Computed values

Q: What does r2SCAN+D3 give for orthorhombic SbSeI [Pnma, orthorhombic]?
A: The volume per atom is 32.2 Å^3/atom.
As measured, it has a volume of 31.15 Å³/atom (diffraction).

Q: What does PBE0 give for BaTiSi3O9 [P-6c2]?
A: The volume per atom is 13.4 Å^3/atom.
Measurements on it find a volume of 13.31 Å³/atom (diffraction).